Computed values

| compound | symmetry | case | functional | remark | result | experimental value |
|---|---|---|---|---|---|---|
| BiSb3S3 | R-3m | (0001) in-plane biaxial strain of -1% | HSE06+D3(BJ) | - | density of states within about 0.4 eV of the Fermi energy 0.070 states/eV per atom | - |
| Hf3Zr3PdSb2 | P-62m | - | HSE | - | density of states within about 0.2 eV of the Fermi energy 0.454 states/eV per atom | - |
| BaNiCu2 | R3m | - | LAK | doubtful: it includes the strain energy of another functional's geometry | enthalpy of formation 0.0 eV/atom | - |
| Ta3Nb5 | R32 | - | GGA-PBEsol | - | density of states within about 0.2 eV of the Fermi energy 1.399 states/eV per atom | - |
| Ta2Nb3Ti2 | R-3m | - | HISS | - | V/N 18 Å3/atom | - |
| Ni2CuAl | Pmmn | - | PET-OMat-S (machine-learned potential) | - | enthalpy of formation -0.4 eV/atom | Ni2CuAl (alloy, Pm-3m): formation enthalpy = -155.6 kJ/mol (high-temperature direct reaction calorimetry) |
| KBaHgSb | P-43m | - | GGA-PBEsol | - | computed band-gap energy 0.8 eV | - |
| KBiHf2O6 | R3 | - | HSE | - | computed lowest direct band-gap energy E_dir 5.063 eV; arithmetic mean of the Voigt and Reuss shear moduli 77.39 GPa; isotropic Young's modulus in the Voigt–Reuss–Hill (VRH) scheme 185.5 GPa; elastic stiffness coefficient c11 226.6 GPa; elastic stiffness coefficient c12 67.66 GPa; elastic stiffness coefficient c13 42.22 GPa | - |
| CoNiP | P4/nmm | - | TM | - | density of states within about 0.2 eV of the Fermi energy 0.188 states/eV per atom | - |
| Pt2CuGa | P4/mmm | - | mBEEF | - | enthalpy of formation -0.6 eV/atom | - |
| TlAuS2 | Cmcm | - | GGA-PBEsol | doubtful: it relaxed to a cell whose proportions differ from the given one's by over 8% | enthalpy of formation -0.1 eV/atom | - |
| Fe5Pt4Ni | P4/mmm | - | EAM (force field) | - | wavenumber of the lowest-lying optical phonon at the Brillouin zone centre (negative if imaginary) 43.98 cm-1 | - |
| Sc2FeAlC | P4/mmm | - | LDA | - | density of states within about 0.2 eV of the Fermi energy 0.550 states/eV per atom; arithmetic mean of the Voigt and Reuss shear moduli 87.28 GPa; isotropic Young's modulus in the Voigt–Reuss–Hill (VRH) scheme 218.0 GPa; elastic stiffness coefficient c11 297.1 GPa; elastic stiffness coefficient c12 22.93 GPa; elastic stiffness coefficient c13 73.86 GPa | - |
| Gd2CN2O2 | P-3m1 | (0001) in-plane biaxial strain of +0.75% | HSE | - | hole conductivity effective mass (directional harmonic mean) 2.991 m_0; largest atomic spin magnetic moment 6.928 Bohr magnetons | - |
| Cs2BaCd2Se4 | C2/m | - | HSE | - | V/N 36 Å3/atom | - |
| KScBi2O6 | R3 | R3-ordered, unlike-pair fraction 50% | SevenNet-l3i5 (machine-learned potential) | - | V/N 15 Å3/atom | - |
| Cr4AgZnSe8 | F-43m | - | PET-OMat-S (machine-learned potential) | - | polycrystalline longitudinal elastic wave velocity vl 4.287 km/s; polycrystalline transverse sound velocity 2.129 km/s; Debye characteristic temperature from elastic data 255.7 K | - |
| In2Al2BP5 | Cm | -2.4% biaxial strain in the (010) plane | r²SCAN | - | V/N 20 Å3/atom | - |
| VTi3S4Te4 | P3m1 | on the lattice of VSn3S4Te4 | TPSS | - | net magnetization 0.1 μB per atom | - |
| Re5Fe | Cmmm | - | LDA | - | net magnetization 0.2 μB per atom | - |
| BaRh2Sn | R-3m | - | r²SCAN+D3(BJ)+SOC | - | enthalpy of formation -0.5 eV/atom | - |
| Ag3Mn3VS8 | R-3m | on the lattice of Ag3Mn3VSe8 | LDA | - | net magnetization 0.9 μB per atom | - |
| MnFeCo2Ni | Fmm2 | - | r²SCAN | - | density of states within about 0.2 eV of the Fermi energy 0.890 states/eV per atom; spin polarization ratio near the Fermi energy -37.32 %; largest atomic spin magnetic moment 2.746 Bohr magnetons | - |
| Ga4Al4Sb5As3 | P3m1 | (11-20) in-plane biaxial strain of -0.75% | GGA-PBEsol | - | V/N 26 Å3/atom | - |